Calculated properties

Task: estimate the LDA result for SbScSe$_{2}$Te (R3m) (on the lattice of SbGaSe2Te).
Answer: calculated E$_{g}$^dir 0.440 eV

Task: estimate the TPSS result for ordered Mg$_{0.5}$Zn$_{0.5}$O (P4/mmm) (+2% uniaxial strain along [100]).
Answer: calculated E$_{g}$^dir 3.270 eV
As measured, Mg0.5Zn0.5O (alloy, P63mc) has a band gap of 4.5 eV (film).

Task: estimate the PBEsol result for ordered Zn$_{0.5}$Cd$_{0.5}$SnO$_{3}$ (R3).
Answer: calculated E$_{g}$^dir 1.279 eV

Task: estimate the PBE result for AlBP$_{2}$ (P3m1).
Answer: calculated E$_{g}$^dir 1.204 eV

Q: What does PBE+U give for Cu2FCl (P4/mmm)?
A: The calculated E$_{g}$^dir is 2.915 eV.

Q: What does GW (G0W0@PBE) give for AlSb (F-43m)?
A: The calculated E$_{g}$^dir is 2.283 eV.
As measured, it has a smallest direct gap of 2.3 eV (zincblende, 295 K, critical point E0, electroreflectance).

Task: estimate the GFN1-xTB (tight binding) result for ordered Ge$_{0.25}$Si$_{0.75}$ (Imm2).
Answer: calculated E$_{g}$^dir 0.498 eV

Q: What does HSE06@PBE give for HfGe$_{2}$SiO$_{8}$ (Pmmm) (+1.5% uniaxial strain along [001])?
A: The calculated E$_{g}$^dir is 3.439 eV.

Task: estimate the GW (G0W0@PBE) result for ordered Sn$_{0.5}$Si$_{0.5}$O$_{2}$ (Cmmm) (+0.5% biaxial strain in the (001) plane).
Answer: calculated E$_{g}$^dir 4.040 eV

Q: What does HSEsol give for Na2O (Pn-3m) (on the lattice of Ag2O)?
A: The calculated E$_{g}$^dir is 2.014 eV.

Q: What does HSE06@PBE give for GaB$_{2}$P$_{3}$ (P3m1)?
A: The calculated E$_{g}$^dir is 1.994 eV.

Q: What does HSEsol give for YTaS4 (P-4m2) (remark: doubtful: the step to a band edge, which was taken from another method's bands, may not hold here)?
A: The calculated E$_{g}$^dir is 0.659 eV.

Task: estimate the HSE06 result for TlSe-type thallium indium ditelluride (on the lattice of TlInSe2).
Answer: calculated E$_{g}$^dir 0.543 eV

Task: estimate the PBEsol result for PbSi$_{5}$N$_{8}$ (I$\bar{4}$).
Answer: calculated E$_{g}$^dir 2.356 eV

Q: What does PW91 give for an atomically thin sheet of Hf$_{2}$TiS$_{6}$?
A: The calculated E$_{g}$^dir is 0.558 eV.

Task: estimate the HSE06@PBE result for In3B5N8 (C2).
Answer: calculated E$_{g}$^dir 3.376 eV